Calculated properties

DFT-LDA run on rhombohedral CsCdN3O6 in R3, No. 146 finished: cell volume per atom = 13.2 A^3/atom [measured: volume = 14.77 Å³/atom (diffraction)]
r2SCAN meta-GGA run on trigonal In5GaP3Sb3 in P3m1, No. 156, ε_[0001] = -1.2%, uniaxial finished: strain averaged over the two transverse directions = 0.273 %
MVS run on Cu4LiAl in C2/m finished: electronic density of states near the Fermi level (within about 0.2 eV) = 0.280 states/eV per atom
SevenNet-l3i5 (machine-learned potential) run on monoclinic FeAuBi4 in P2/m, No. 10 finished: cell volume per atom = 25.9 A^3/atom
HSE06+D3 run on Xe in Fmmm finished: computed VBM–CBM gap = 7.31 eV [measured: Xe (solid, Fm-3m): band gap = 9.3 eV (55 K)]
r2SCAN meta-GGA run on monoclinic Al8PAs3Sb4 in C2, No. 5, ε_[010] = +0.75%, uniaxial finished: cell volume per atom = 25.7 A^3/atom
r2SCAN meta-GGA run on tetragonal AgCu2ZrSe4 in I-42m, No. 121 finished: ΔHf = -0.58 eV per atom
DFT (PBEsol) run on orthorhombic TaWCo3Al3 in Pmm2, No. 25 finished: ΔHf = -0.14 eV per atom
r2SCAN meta-GGA run on tetragonal tantalum dioxide in I41/a, No. 88, applied [110]–[001] shear of +4.5% finished: conduction-band effective mass = 1.49 m_0
r2SCAN meta-GGA run on hexagonal TaPbSe2 in P63/mmc, No. 194 finished: compression modulus = 65 GPa
HSE06 hybrid DFT run on CuAu-type NiPt, applied [001]–[100] shear of +4.5% (remark: doubtful: the cells may be in different spin or electronic states, so their differences needn't come from the stated change) finished: electronic density of states near the Fermi level (within about 0.2 eV) = 0.388 states/eV per atom, degree of spin polarisation around EF = -43.23 %, maximum local spin moment = 1.377 μB, strain-induced change in total energy = -4.389 meV atom⁻¹, tangential stress = 5.333 GPa [measured: unstrained Ni0.5Pt0.5 (alloy, Fm-3m): ordered moment = 0.28 μB (for Ni, magnetic diffuse neutron scattering)]
PBEsol+SOC run on Mn2GeBr6 in P-31m finished: maximum local spin moment = 4.397 μB, highest atom-resolved orbital moment mL in absolute value = 0.012 μB
DFT (PBEsol) run on hexagonal U2Ni3Al in P63/mmc, No. 194 finished: ΔHf = -0.28 eV per atom
DFT (PBEsol) run on tetragonal TiCo4Al3 in P4/mmm, No. 123, (110) plane strained biaxially by +1.2% finished: electronic density of states near the Fermi level (within about 0.2 eV) = 0.588 states/eV per atom, strain-induced change in total energy = 3.380 meV atom⁻¹, average in-plane stress (σxx + σyy)/2 (tensile > 0) = 4.133 GPa
DFT (PBEsol) run on rhombohedral InAl3Sb2As2 in R3m, No. 160, (0001) plane strained biaxially by -1.5% finished: cell volume per atom = 26.6 A^3/atom
rev-vdW-DF2 run on rhombohedral As2S2Se in R-3m, No. 166 (remark: doubtful) finished: hole effective mass (harmonic mean over directions) = 0.360 m_0
vdW-DF2 run on orthorhombic BaLa2O4 in Cmcm, No. 63, under uniaxial strain of +1.5% in the [100] direction, other dimensions fixed (remark: doubtful) finished: hole effective mass (harmonic mean over directions) = 1.895 m_0
r2SCAN+rVV10 run on tetragonal CdTeMoO6 in P-421m, No. 113, ε_[110] = +3%, uniaxial finished: cell volume per atom = 14.0 A^3/atom [measured: unstrained CdTeMoO6 (P-421m): volume = 14.07 Å³/atom (293 K, diffraction)]
HSE06 hybrid DFT run on rhombohedral Rh4Ni in R-3m, No. 166 finished: computed VBM–CBM gap = 0.00 eV
DFT (PBEsol) run on rhombohedral Mg7Se5Te2 in R3m, No. 160, ε_[11-20] = -1%, uniaxial finished: conduction-band effective mass = 0.18 m_0
PET-OMat-S (machine-learned potential) run on tetragonal VZrS4 in I-4, No. 82 finished: cell volume per atom = 28.5 A^3/atom
rVV10 run on triclinic C10H18Br2N4S2Sn in P-1, No. 2, pressurized to 3 GPa finished: cell volume per atom = 9.7 A^3/atom [measured: C10H18Br2N4S2Sn (P-1) at ambient pressure: volume = 11.75 Å³/atom (293 K, diffraction)]
r2SCAN+D3(BJ) run on trigonal Hf2Sn3S6Se4 in P3m1, No. 156, pressurized to 2 GPa finished: hole effective mass (harmonic mean over directions) = 0.349 m_0
HSE06 hybrid DFT run on tetragonal Sc2VPO8 in I-4m2, No. 119, pressurized to 3 GPa finished: ΔV/V0 = -1.782 %
PET-OMat-S (machine-learned potential) run on Mn2AuCuN in P4/mmm finished: cell volume per atom = 12.4 A^3/atom
HSE06 hybrid DFT run on rhombohedral IrCu4Al2 in R-3m, No. 166 finished: cell volume per atom = 13.3 A^3/atom
DFT (PBEsol) run on orthorhombic HfZrSn2As2 in Ima2, No. 46 finished: cell volume per atom = 21.0 A^3/atom
HSE06+D3(BJ) run on Hf2SnS4Te2 in P3m1, -0.8% biaxial strain in the (0001) plane finished: computed VBM–CBM gap = 0.00 eV
r2SCAN meta-GGA run on rhombohedral Sc2Y2GaN5 in R-3m, No. 166 finished: Debye temperature from elastic wave velocities = 603.4 K
MACE-MPA-0+D3(BJ) (machine-learned potential) run on ferruccite (NaBF4) in Cmcm, -1.2% uniaxial strain along [001] finished: strain-induced change in total energy = 0.339 meV atom⁻¹, axial stress under uniaxial loading (tensile positive) = -0.773 GPa
r2SCAN meta-GGA run on Y3RuSn3Ge2 in P-62m, +1.5% uniaxial strain along [1-100] finished: lattice parameter a = 7.491 Å, c lattice constant = 4.216 Å, mass per unit volume = 7.174 g/cm³, average nearest-neighbour interatomic distance = 2.873 Å, shortest center-to-vertex distance in the Y coordination polyhedron = 3.027 Å, maximum first-shell bond length around yttrium = 3.423 Å
r2SCAN meta-GGA run on orthorhombic Ba2HgSbBi in Cmc21, No. 36, (001) plane strained biaxially by -1.5% finished: cell volume per atom = 38.8 A^3/atom